crystal  space group  system  experimental value  functional  mean atomic volume [Å^3/atom]
ordered In0.5Sc0.5N  P-3m1, No. 164  ordered, space group P-3m1, 50% unlike pairs  -  HSE06  14
La3MgO  Pm-3m, No. 221  under uniaxial strain of -2% in the [001] direction  -  MACE-MPA-0 (machine-learned potential)  26
UAl2 (uranium dialuminide)  Fd-3m, No. 227  under uniaxial strain of +3% in the [001] direction  -  TM  19
CSe2 (carbon diselenide)  P4_2/mnm, No. 136  under 1.5 GPa  -  LDA  24
Ba3Nb2SnO9  P-3m1  -  -  SevenNet-0 (machine-learned potential)  15
TeSO4  C2/c, No. 15  under 2 GPa  -  HSE06+D3  17
Bi2Sr3O8  R-3m, No. 166  -  -  r²SCAN  17
Ge6SSe3Te2  P3m1  -  -  PET-OMAD-S (machine-learned potential)  23
Pb5Ge2Sn3  Imm2  +2% biaxial strain in the (010) plane  -  PBEsol  36
C6H11NS5  P1, No. 1  -  -  r2SCAN+D3(BJ)  12
RhNaCs2F6  Fm-3m, No. 225  -  -  WC  16
Ca2SnO4 (calcium orthostannate)  Pnma, No. 62  -  Ca2SnO4 (Pbam): volume = 13.02 Å³/atom (diffraction)  r²SCAN  16